Formula	Space group	Case	Theory	Cell volume per atom [Å³/atom]	experiment
trigonal NaInB2C2	P-3m1, trigonal	under an applied pressure of 6 GPa	DFT-PBEsol	10.3	-
hexagonal HfVN2	P-6, hexagonal	-	DFT-PBEsol	10.7	-
NiAs-type nickel(II) telluride	-	(0001)-plane biaxial strain: -0.5%	DFT-PBEsol	17.6	unstrained NiTe (P63/mmc): volume = 18.15 Å³/atom (diffraction)
SnHfO3	R-3	+1.5% biaxial strain in the (0001) plane	r2SCAN+rVV10	17.1	-